DFT results

Within r2SCAN meta-GGA, inverse Heusler Co₂NiAl is found to have a largest atom-resolved magnetic moment of 1.78 Bohr magnetons, a magnetic polarization J of 0.92 T, a magnitude of the spin polarization at the Fermi level of 74 % and a magnetic energy difference ΔE = E_other − EFM (lowest-energy other order) of 12 meV per magnetic atom. Within r2SCAN meta-GGA, cubic strontium manganese technetium oxide Sr₂MnTcO₆ in Fm-3m is found to have a largest atom-resolved magnetic moment of 2.34 Bohr magnetons, a magnetic polarization J of 0.01 T and a magnitude of the spin polarization at the Fermi level of 40 %. Within r2SCAN meta-GGA, tetragonal neptunium manganese germanide NpMn₂Ge₂ in I4/mmm is found to have a largest atom-resolved magnetic moment of 3.83 Bohr magnetons, a magnetic polarization J of 0.00 T, a magnitude of the spin polarization at the Fermi level of 0.0 % and a magnetic energy difference ΔE = E_other − EFM (lowest-energy other order) of -102 meV per magnetic atom. Within r2SCAN meta-GGA, tetragonal cesium potassium zirconium fluoride Cs₂KZrF₆ in I4/mmm (remark: the magnetic order is undecided) is found to have a largest atom-resolved magnetic moment of 0.40 Bohr magnetons, a magnetic polarization J of 0.00 T and a magnetic energy difference ΔE = E_other − EFM (lowest-energy other order) of 0.0 meV per magnetic atom. tetragonal F5 Na1 O2 V2 in I4/mmm was studied in r2SCAN+rVV10, where its largest atom-resolved magnetic moment equals 0.72 Bohr magnetons, its magnetic polarization J equals 0.00 T and its magnetic energy difference ΔE = E_other − EFM (lowest-energy other order) equals -19 meV per magnetic atom. cubic C1 Ca8 Ge1 in Fm-3m was studied in DFT (PBE), where its largest atom-resolved magnetic moment equals 0.21 Bohr magnetons, its magnetic polarization J equals 0.09 T, its magnitude of the spin polarization at the Fermi level equals 49 % and its magnetic energy difference ΔE = E_other − EFM (lowest-energy other order) equals 12 meV per magnetic atom. Within r2SCAN meta-GGA, hexagonal scandium titanium platinum carbide Sc₃Ti₂Pt₃C in P6₃/mcm (remark: the magnetic order is undecided) is found to have a largest atom-resolved magnetic moment of 0.36 Bohr magnetons, a magnetic polarization J of 0.08 T, a magnitude of the spin polarization at the Fermi level of 9 % and a magnetic energy difference ΔE = E_other − EFM (lowest-energy other order) of 2 meV per magnetic atom. Within r2SCAN meta-GGA, trigonal silver iron oxide Ag₂FeO₂ in P-3m1 is found to have a largest atom-resolved magnetic moment of 3.75 Bohr magnetons, a magnetic polarization J of 0.00 T, a magnitude of the spin polarization at the Fermi level of 0.0 % and a magnetic energy difference ΔE = E_other − EFM (lowest-energy other order) of -47 meV per magnetic atom. Within r2SCAN meta-GGA, GdPtGe in Pnma is found to have a largest atom-resolved magnetic moment of 7.06 Bohr magnetons, a magnetic polarization J of 0.00 T, a magnitude of the spin polarization at the Fermi level of 0.0 % and a magnetic energy difference ΔE = E_other − EFM (lowest-energy other order) of -7 meV per magnetic atom. antiperovskite Fe₄N was studied in DFT (PBE), where its largest atom-resolved magnetic moment equals 2.99 Bohr magnetons, its magnetic polarization J equals 2.13 T, its magnitude of the spin polarization at the Fermi level equals 56 % and its magnetic energy difference ΔE = E_other − EFM (lowest-energy other order) equals 18 meV per magnetic atom. Measurements on Fe4N (Pm-3m) find an ordered moment of 3 μB (for Fe, corner site) and a saturation magnetisation of 1.75 T (293 K). Pb2ZnOsO6 in C2/m was studied in r2SCAN meta-GGA, where its largest atom-resolved magnetic moment equals 0.95 Bohr magnetons, its magnetic polarization J equals 0.19 T, its magnitude of the spin polarization at the Fermi level equals 100 % and its magnetic energy difference ΔE = E_other − EFM (lowest-energy other order) equals 28 meV per magnetic atom. Within r2SCAN+U, cubic nickel manganese fluoride NiMnF₆ in Fm-3m is found to have a largest atom-resolved magnetic moment of 2.58 Bohr magnetons, a magnetic polarization J of 0.54 T and a magnetic energy difference ΔE = E_other − EFM (lowest-energy other order) of 31 meV per magnetic atom. As measured, NiMnF6 (phase not stated) has a saturation moment per atom of 0.569 μB (4.2 K). trigonal Eu2 F2 H1 I1 in P3m1 was studied in r2SCAN meta-GGA, where its largest atom-resolved magnetic moment equals 6.74 Bohr magnetons, its magnetic polarization J equals 1.40 T and its magnetic energy difference ΔE = E_other − EFM (lowest-energy other order) equals 1 meV per magnetic atom. Within DFT (PBEsol), trigonal intermetallic CoOsIr₂ in P-3m1 is found to have a largest atom-resolved magnetic moment of 1.55 Bohr magnetons, a magnetic polarization J of 0.00 T, a magnitude of the spin polarization at the Fermi level of 0.0 % and a magnetic energy difference ΔE = E_other − EFM (lowest-energy other order) of -35 meV per magnetic atom. tetragonal intermetallic EuGd₃Al₄ in I4/mmm was studied in DFT (PBE), where its largest atom-resolved magnetic moment equals 7.08 Bohr magnetons, its magnetic polarization J equals 0.02 T, its magnitude of the spin polarization at the Fermi level equals 23 % and its magnetic energy difference ΔE = E_other − EFM (lowest-energy other order) equals -12 meV per magnetic atom. Within r2SCAN+U, monoclinic Ni3 O6 Te1 in Cc is found to have a largest atom-resolved magnetic moment of 1.70 Bohr magnetons, a magnetic polarization J of 0.21 T and a magnetic energy difference ΔE = E_other − EFM (lowest-energy other order) of -19.7 meV per magnetic atom. In experiments on Ni3 O6 Te1 (R3), the ordered moment is 2.03 μB (for Ni, neutron powder diffraction). Within r2SCAN+rVV10, monoclinic Br1 Cl1 Cu1 in P2₁ is found to have a largest atom-resolved magnetic moment of 0.53 Bohr magnetons, a magnetic polarization J of 0.00 T and a magnetic energy difference ΔE = E_other − EFM (lowest-energy other order) of -4 meV per magnetic atom. Within r2SCAN meta-GGA, monoclinic gold uranium oxide AuUO₄ in P2₁/c is found to have a largest atom-resolved magnetic moment of 0.40 Bohr magnetons, a magnetic polarization J of 0.00 T and a magnetic energy difference ΔE = E_other − EFM (lowest-energy other order) of -12.2 meV per magnetic atom. Within r2SCAN meta-GGA, monoclinic copper chromium oxide CuCr₃O₈ in C2/m is found to have a largest atom-resolved magnetic moment of 2.27 Bohr magnetons, a magnetic polarization J of 0.00 T and a magnetic energy difference ΔE = E_other − EFM (lowest-energy other order) of -2 meV per magnetic atom. Within r2SCAN+U+rVV10, cubic potassium nickel chloride KNiCl₃ in Pm-3m is found to have a largest atom-resolved magnetic moment of 1.63 Bohr magnetons, a magnetic polarization J of 0.00 T and a magnetic energy difference ΔE = E_other − EFM (lowest-energy other order) of -149.3 meV per magnetic atom. WF3 in R32 was studied in r2SCAN+U, where its largest atom-resolved magnetic moment equals 1.50 Bohr magnetons, its magnetic polarization J equals 0.00 T and its magnetic energy difference ΔE = E_other − EFM (lowest-energy other order) equals -40 meV per magnetic atom. hexagonal cesium vanadium chloride CsVCl₃ in P6₃/mmc was studied in r2SCAN+U, where its largest atom-resolved magnetic moment equals 2.46 Bohr magnetons, its magnetic polarization J equals 0.00 T and its magnetic energy difference ΔE = E_other − EFM (lowest-energy other order) equals -105.9 meV per magnetic atom. As measured, it has an ordered moment of 1.97 μB (for V, neutron diffraction). tetragonal manganese iron zinc silicide Mn₆FeZnSi₂ in I4/m was studied in r2SCAN meta-GGA, where its largest atom-resolved magnetic moment equals 3.43 Bohr magnetons, its magnetic polarization J equals 0.48 T, its magnitude of the spin polarization at the Fermi level equals 65 % and its magnetic energy difference ΔE = E_other − EFM (lowest-energy other order) equals -127 meV per magnetic atom. orthorhombic H2 O9 Sr7 V2 in Immm was studied in r2SCAN meta-GGA, where its largest atom-resolved magnetic moment equals 1.27 Bohr magnetons. Within r2SCAN+U, Co2SiO4 in Pnma is found to have a largest atom-resolved magnetic moment of 2.62 Bohr magnetons, a magnetic polarization J of 0.00 T and a magnetic energy difference ΔE = E_other − EFM (lowest-energy other order) of -10 meV per magnetic atom. Experimentally, it has an ordered moment of 3.87 μB (single crystal, for Co, Co1 site (4a), neutron diffraction). K2ScCrO4 in R-3m was studied in r2SCAN+U (remark: the magnetic order is undecided), where its largest atom-resolved magnetic moment equals 2.55 Bohr magnetons, its magnetic polarization J equals 0.34 T and its magnetic energy difference ΔE = E_other − EFM (lowest-energy other order) equals 0.0 meV per magnetic atom. Within r2SCAN meta-GGA, tetragonal nickel palladium fluoride NiPd₂F₆ in P4₂/mnm is found to have a largest atom-resolved magnetic moment of 1.67 Bohr magnetons, a magnetic polarization J of 0.00 T and a magnetic energy difference ΔE = E_other − EFM (lowest-energy other order) of -74 meV per magnetic atom. hexagonal uranium titanium antimonide U₃TiSb₅ in P6₃/mcm was studied in r2SCAN+rVV10, where its largest atom-resolved magnetic moment equals 2.49 Bohr magnetons, its magnetic polarization J equals 0.42 T, its magnitude of the spin polarization at the Fermi level equals 50 % and its magnetic energy difference ΔE = E_other − EFM (lowest-energy other order) equals 7 meV per magnetic atom. Within r2SCAN+rVV10, orthorhombic copper chloride CuCl₂ in Pnnm (remark: the magnetic order is undecided) is found to have a largest atom-resolved magnetic moment of 0.58 Bohr magnetons. Experiment gives CuCl2 (monoclinic layered, C2/m) an ordered moment of 0.5 μB (for Cu, 2 K, neutron powder diffraction). Within r2SCAN+U, CuZnMnO4 in Imma is found to have a largest atom-resolved magnetic moment of 2.67 Bohr magnetons, a magnetic polarization J of 0.32 T and a magnetic energy difference ΔE = E_other − EFM (lowest-energy other order) of -53 meV per magnetic atom. Within r2SCAN meta-GGA, trigonal intermetallic TiMoBe₄ in P-3m1 is found to have a largest atom-resolved magnetic moment of 0.66 Bohr magnetons, a magnetic polarization J of 0.00 T, a magnitude of the spin polarization at the Fermi level of 0.0 % and a magnetic energy difference ΔE = E_other − EFM (lowest-energy other order) of -18 meV per magnetic atom. Within r2SCAN meta-GGA, rhombohedral B9 N9 Ru2 in R3m (remark: the magnetic order is undecided) is found to have a largest atom-resolved magnetic moment of 0.10 Bohr magnetons, a magnetic polarization J of 0.02 T, a magnitude of the spin polarization at the Fermi level of 13 % and a magnetic energy difference ΔE = E_other − EFM (lowest-energy other order) of 1 meV per magnetic atom.